Formula & Symmetry & System & Functional & Remark & Result & experiment \\
\hline
L12 TaCo3 & Pm-3m & - & PBEsol & - & density of electronic states g(E) within roughly 0.2 eV on either side of the Fermi level 0.980 states/eV per atom; average v$_F$ 2.584 10⁵ m/s & - \\
alpha-Ti(0001) slab & - & 18.3 Å thick layer & PBEsol & - & density of electronic states g(E) within roughly 0.2 eV on either side of the Fermi level 1.365 states/eV per atom & - \\
Fe2O3 & R-3c & (0001) surface, 8.8 Å film & r2SCAN & - & density of electronic states g(E) within roughly 0.2 eV on either side of the Fermi level 0.626 states/eV per atom; spin polarization near the Fermi level 12.89 %; maximum atom-resolved spin moment 3.726 μ_B & - \\
MnPdGe & - & (10-10) slab, around 10 angstroms thick, outermost palladium swapped out for nickel & PBEsol & - & density of electronic states g(E) within roughly 0.2 eV on either side of the Fermi level 0.529 states/eV per atom; spin polarization near the Fermi level -38.56 %; maximum atom-resolved spin moment 3.584 μ_B & - \\
Mn$_3$Sn(0001) slab & P6$_3$/mmc, no. 194 & 6.4 Å thick layer & PBEsol & - & density of electronic states g(E) within roughly 0.2 eV on either side of the Fermi level 1.319 states/eV per atom; spin polarization near the Fermi level -2.22 %; maximum atom-resolved spin moment 2.268 μ_B & - \\
WGeSi(001) slab & Cmcm, no. 63 & 7.0 Å thick layer & r2SCAN & - & density of electronic states g(E) within roughly 0.2 eV on either side of the Fermi level 0.583 states/eV per atom & - \\
fcc Li & - & - & LDA & - & density of electronic states g(E) within roughly 0.2 eV on either side of the Fermi level 0.488 states/eV per atom; average v$_F$ 7.854 10⁵ m/s & - \\
InBi & - & (100) slab, around 12 angstroms thick, outermost bismuth swapped out for antimony & WC & doubtful & density of electronic states g(E) within roughly 0.2 eV on either side of the Fermi level 0.474 states/eV per atom & - \\
β-Co & - & - & LDA & - & density of electronic states g(E) within roughly 0.2 eV on either side of the Fermi level 1.109 states/eV per atom; average v$_F$ 3.824 10⁵ m/s; spin polarization near the Fermi level -70.91 %; maximum atom-resolved spin moment 1.601 μ_B & Co (cubic close-packed (fcc), nanocrystalline, Fm-3m): ordered moment 1.8 μB (film, 21.6 nm, for Co, 300 K, SQUID magnetometry) \\
HfWN$_2$(11-20) slab & P-6m2, no. 187 & 7.3 Å thick layer & PBEsol & - & density of electronic states g(E) within roughly 0.2 eV on either side of the Fermi level 0.537 states/eV per atom & - \\
WMo$_2$(010) slab & Fmmm, no. 69 & 6.7 Å thick layer & PBE & - & density of electronic states g(E) within roughly 0.2 eV on either side of the Fermi level 0.893 states/eV per atom & - \\
Ti$_5$VN$_6$(100) slab & C2/m, no. 12 & 18.8 Å thick layer & PBEsol & - & density of electronic states g(E) within roughly 0.2 eV on either side of the Fermi level 0.454 states/eV per atom & - \\
Si$_3$CGe$_2$(11-20) slab & P3m1, no. 156 & 9.1 Å thick layer & PBE & - & density of electronic states g(E) within roughly 0.2 eV on either side of the Fermi level 0.162 states/eV per atom & - \\
Hf3TiN2 & Amm2 & (010) surface, 11.2 Å film & PBEsol & - & density of electronic states g(E) within roughly 0.2 eV on either side of the Fermi level 0.760 states/eV per atom & - \\
Ta2NbSi6 & C222 & (001) surface, 6.6 Å film & r2SCAN & - & density of electronic states g(E) within roughly 0.2 eV on either side of the Fermi level 0.760 states/eV per atom & - \\
Hf$_2$ZrC$_3$(001) slab & Immm, no. 71 & 19.6 Å thick layer & PBE & - & density of electronic states g(E) within roughly 0.2 eV on either side of the Fermi level 0.275 states/eV per atom & - \\
CoNiGe2 & Pmc21 & (010) surface, 5.9 Å film & LDA & - & density of electronic states g(E) within roughly 0.2 eV on either side of the Fermi level 0.456 states/eV per atom & - \\
Fe$_2$AlB$_2$ MAB phase(100) slab & - & 7.2 Å thick layer & r2SCAN & - & density of electronic states g(E) within roughly 0.2 eV on either side of the Fermi level 0.494 states/eV per atom; spin polarization near the Fermi level -21.44 %; maximum atom-resolved spin moment 1.970 μ_B & - \\
Ru & - & (111) film, about 13 Å thick & r2SCAN & - & density of electronic states g(E) within roughly 0.2 eV on either side of the Fermi level 1.179 states/eV per atom & - \\
TaW$_2$CN$_2$ & Amm2, no. 38 & - & PBE & - & density of electronic states g(E) within roughly 0.2 eV on either side of the Fermi level 0.333 states/eV per atom; isotropic shear modulus μ (Hill approximation) 234.0 GPa; isotropic Young's modulus in the Voigt–Reuss–Hill (VRH) scheme 578.5 GPa; Voigt-Reuss-Hill Poisson ratio ν$_{VRH}$ 0.236; polycrystalline longitudinal sound velocity 6.644 km/s; aggregate shear-wave velocity V$_S$ 3.905 km/s & - \\
Ca$_3$Hg$_2$(100) slab & P4/mbm, no. 127 & 12.6 Å thick layer & PBE & - & density of electronic states g(E) within roughly 0.2 eV on either side of the Fermi level 0.742 states/eV per atom & - \\
TiSi & - & (100) slab, around 7 angstroms thick, outermost titanium swapped out for hafnium & LDA & - & density of electronic states g(E) within roughly 0.2 eV on either side of the Fermi level 0.517 states/eV per atom & - \\
MnP-type CoP & - & - & MS2 & - & density of electronic states g(E) within roughly 0.2 eV on either side of the Fermi level 0.484 states/eV per atom & - \\
IrPtSi$_2$(010) slab & P2$_1$/m, no. 11 & 3.6 Å thick layer & r2SCAN & - & density of electronic states g(E) within roughly 0.2 eV on either side of the Fermi level 0.469 states/eV per atom & - \\
Ni$_3$Zn$_2$Sn$_2$(001) slab & C2/m, no. 12 & 4.7 Å thick layer & PBEsol & - & density of electronic states g(E) within roughly 0.2 eV on either side of the Fermi level 0.773 states/eV per atom & - \\
Hf$_3$Ge$_2$(100) slab & P4/mbm, no. 127 & 10.8 Å thick layer & r2SCAN & - & density of electronic states g(E) within roughly 0.2 eV on either side of the Fermi level 0.756 states/eV per atom & - \\
TaTe$_2$ & P6$_3$/mmc, no. 194 & nanosheet, 4-layer-thick film & LDA & - & density of electronic states g(E) within roughly 0.2 eV on either side of the Fermi level 0.666 states/eV per atom & - \\
HfZr$_3$ & P-6m2, no. 187 & - & PBE & - & density of electronic states g(E) within roughly 0.2 eV on either side of the Fermi level 0.944 states/eV per atom; average v$_F$ 3.125 10⁵ m/s & - \\
Pt$_2$GeSi(010) slab & P2$_1$/m, no. 11 & 7.3 Å thick layer & PBE & - & density of electronic states g(E) within roughly 0.2 eV on either side of the Fermi level 0.401 states/eV per atom & - \\
epsilon-TaN(10-10) slab & P-62m, no. 189 & 11.9 Å thick layer & r2SCAN+SOC & - & density of electronic states g(E) within roughly 0.2 eV on either side of the Fermi level 0.331 states/eV per atom & - \\
VN(11-20) slab & P6$_3$mc, no. 186 & 8.9 Å thick layer & BLYP & - & density of electronic states g(E) within roughly 0.2 eV on either side of the Fermi level 0.905 states/eV per atom & - \\
AuIn$_4$(110) slab & Ccce, no. 68 & 5.6 Å thick layer & WC & doubtful & density of electronic states g(E) within roughly 0.2 eV on either side of the Fermi level 0.554 states/eV per atom & - \\